Calculated properties

When ZrRuIrAl [Imm2, no. 44] is calculated with HSE06, the V/N is 15.3 Å^3/atom.
We ran PBEsol+D3 on wurtzite AlSb ((0001) biaxial strain, ε = +1.5%) and found that its V/N is 29.4 Å^3/atom. Measurements on unstrained AlSb (F-43m) find a volume of 28.86 Å³/atom (diffraction).